Simulation summary

Formula & Space group & Functional & ΔE$_f$ [eV/atom] & experiment \\
\hline
lanthanum fluoride & #176 & DFT-r2SCAN & -4.5 & LaF3 (P-3c1): formation enthalpy = -1700 kJ/mol (298.15 K, fluorine bomb calorimetry) \\
Be$_2$SnF$_8$ & #55 & DFT-r2SCAN & -3.1 & - \\
Cs$_3$CdO$_2$(NO$_3$) & #2 & DFT-r2SCAN & -1.1 & - \\
WNF & #55 & DFT-r2SCAN & -1.1 & - \\
LiSmO$_2$ & #62 & r2SCANh & -3.1 & - \\
Co$_2$Al$_2$S$_5$ & #160 & r2SCAN+rVV10 & -0.9 & - \\
LiAgAt$_2$ & #113 & DFT-r2SCAN & -0.6 & - \\
Ca$_5$Bi$_6$NiO$_{12}$Cl$_6$ & #6 & r2SCAN+rVV10 & -2.1 & - \\
Mn$_3$IrCu$_2$ & #12 & DFT-r2SCAN & -0.2 & - \\
aluminum nitride & #223 & DFT-r2SCAN & -1.5 & AlN (hexagonal, P63mc): formation enthalpy = -1.651 eV/atom \\
MnTiTe2 & P-3m1 & r2SCAN+rVV10 & -0.7 & - \\
Sc$_2$GeS$_5$ & #2 & r2SCAN+rVV10 & -1.5 & - \\
Th$_2$Sc & #71 & DFT-r2SCAN & 0.0 & - \\
InSi$_3$N$_5$ & #4 & DFT-r2SCAN & -0.9 & - \\
Mn$_5$P$_2$Te$_2$ & #164 & DFT-r2SCAN & -0.5 & - \\
LiFeSeS & #33 & r2SCAN+rVV10 & -0.8 & - \\